First-principles data

Formula & Symmetry & Case & Method & Remark & Formation energy [eV/atom] & experiment \\
\hline
trigonal Ga3PBiSb & P3m1, No. 156 & - & DFT (r2SCAN) & doubtful: it includes the strain energy of another functional's geometry & -0.17 & - \\
orthorhombic Mo2NbTaP4 & Pmm2, No. 25 & - & MACE-MPA-0 (machine-learned potential) & - & -0.78 & - \\
Janus SnSSe & P3m1, No. 156 & - & optB88-vdW & - & -0.36 & - \\
Pb2ZrTiO6 & I4mm & - & WC & - & -2.55 & - \\
Ga5AlAs3Sb3 & P3m1 & - & DFT-LDA & doubtful: it includes the strain energy of another functional's geometry & -0.18 & - \\
monoclinic PbSi2N4 & P21/m, No. 11 & - & PET-OMAD-S (machine-learned potential) & - & -0.36 & - \\
tetragonal YScN2 & P4/mmm, No. 123 & - & DFT (r2SCAN) & - & -2.00 & - \\
CrMoN2 & P-3m1 & - & MACE-MPA-0 (machine-learned potential) & - & -0.44 & - \\
trigonal Ge3Si2C3 & P3m1, No. 156 & - & rev-vdW-DF2 & doubtful: it includes the strain energy of another functional's geometry & 0.43 & - \\
tetragonal HfSc2SrO6 & P4/mmm, No. 123 & - & DFT (PBEsol) & - & -2.97 & - \\
monoclinic Ru2TaTi & P2/m, No. 10 & - & r2SCAN+rVV10 & - & -0.20 & - \\
triclinic NbTaS5 & P1, No. 1 & - & DFT (r2SCAN) & - & -0.88 & - \\
tetragonal Pb2GeSn & P-4m2, No. 115 & - & DFT (r2SCAN) & - & 0.19 & - \\
tetragonal Ga16Fe7Ti6 & I4/mmm, No. 139 & - & DFT (PBE) & - & -0.26 & - \\
Ag4GeCS6 & Cm & - & PBE+D3(BJ) & doubtful: it includes the strain energy of another functional's geometry & -0.02 & - \\
Rb2WI6 & Fm-3m & - & DFT (PBEsol) & - & -0.90 & - \\
tetragonal ZrAl2PbO6 & P4/mmm, No. 123 & - & DFT (r2SCAN) & - & -2.82 & - \\
trigonal In3B5N8 & P3m1, No. 156 & - & PET-OMat-S (machine-learned potential) & doubtful: it includes the strain energy of another functional's geometry & 0.16 & - \\
monoclinic TiHfSe4 & P21/m, No. 11 & P21/m order with 25% unlike pairs & DFT (PBE) & - & -1.10 & - \\
TiCu & P63/mmc & - & DFT (PBEsol) & - & 0.43 & TiCu (P4/nmm): formation enthalpy = -22.25 kJ/mol (calorimetry) \\
hexagonal VZrN2 & P-6m2, No. 187 & - & PET-OMat-S (machine-learned potential) & - & -1.28 & - \\
TiMo3N4 & P2/m & - & RPBE & doubtful: it includes the strain energy of another functional's geometry & -0.52 & - \\
L12 Pd3Au & Pm-3m, No. 221 & - & MACE-MPA-0 (machine-learned potential) & - & -0.05 & - \\
orthorhombic AlIn4P5 & Imm2, No. 44 & - & rVV10 & doubtful: it includes the strain energy of another functional's geometry & -0.29 & - \\
tetragonal AgZr2 & I4/mmm, No. 139 & - & AM05 & - & -0.12 & - \\
trigonal GeGaSb3Te7 & P3m1, No. 156 & - & DFT (PBE) & doubtful: it includes the strain energy of another functional's geometry & -0.12 & - \\
orthorhombic W3NbSi4 & Pmm2, No. 25 & - & PET-OMAD-S (machine-learned potential) & - & -0.22 & - \\
Au2S3 & Fdd2 & - & DFT (PBE) & - & 0.14 & - \\
monoclinic WSnO5 & Pm, No. 6 & - & DFT-LDA & doubtful: it includes the strain energy of another functional's geometry & -2.10 & - \\
monoclinic PdCo3SiGe & Pm, No. 6 & - & revPBE & doubtful: it includes the strain energy of another functional's geometry & -0.21 & - \\
Ga7P4Sb3 & Cm & Cm order with 52% unlike pairs & SCAN & doubtful: it includes the strain energy of another functional's geometry & -0.27 & - \\
Zn4S2SeTe & P3m1 & - & DFT-LDA & - & -0.69 & - \\